Simulation summary

We ran DFT-PBEsol on beta-copper(II) pyrophosphate (+1% (100) biaxial strain) (remark: not the ground state) and found that its density of states within about 0.4 eV of the Fermi energy is 0.184 states/eV per atom, its spin polarization ratio near the Fermi energy is -16.48 %, its max. atomic spin moment m_s is 0.593 μ_B, its ΔE vs. the undeformed cell is 0.969 meV per atom and its mean in-plane stress σ_∥ (positive = tensile) is 1.758 GPa. When WMoPt2 (Pmm2) is calculated with EAM (force field) (remark: without LO-TO splitting), the top zone-centre optical mode is 166 cm^-1. We ran revPBE on cubic TiPdZn2 (Fm-3m) (+2.4% [110] uniaxial strain) and found that its density of states within about 0.2 eV of the Fermi energy is 0.507 states/eV per atom and its Fermi velocity averaged over the Fermi surface is 3.091 10⁵ m/s. We ran DFT-PBEsol on MgZn4O5 (R3m) (at 20 GPa) and found that its hole effective mass (harmonic mean over directions) is 0.626 m_e. When monoclinic Pb5CdTe6 (C2/m) is calculated with GFN1-xTB (tight binding), the wavenumber of the lowest-lying optical phonon at the Brillouin zone centre (negative if imaginary) is 31.79 cm^-1. We ran GFN1-xTB (tight binding) on trigonal PbSi7C8 (P3m1) (at a pressure of 10 GPa) and found that its average volume per atom is 11.4 Å3/atom. When trigonal RhCuAl3 (P-3m1) is calculated with SevenNet-l3i5 (machine-learned potential), the average volume per atom is 15.5 Å3/atom. Experiment gives LiPb (R-3m) a volume of 22.21 Å³/atom (diffraction). When LiPb (Fdd2) is calculated with PBE+D3(BJ), the average volume per atom is 23.0 Å3/atom. We ran optB88-vdW on tetragonal ZrTiN2 (P4/mmm) and found that its average volume per atom is 11.1 Å3/atom. We ran DFT-PBEsol on cubic SrZrPt4 (F-43m) and found that its density of states within about 0.2 eV of the Fermi energy is 0.481 states/eV per atom. We ran PET-OMat-S (machine-learned potential) on ZrSi2C3 (I-4m2) and found that its elastic constant C44 is 30.78 GPa, its VRH Poisson's ratio is 0.346, its polycrystalline longitudinal sound velocity is 7.899 km s⁻¹, its transverse wave speed c_T in a polycrystalline solid is 3.830 km s⁻¹ and its θ_D from the mean sound velocity is 553.9 K. We ran revTPSS on orthorhombic HgSnSeTe (Ima2) (remark: doubtful: it includes the strain energy of another functional's geometry) and found that its enthalpy of formation is -0.16 eV/atom.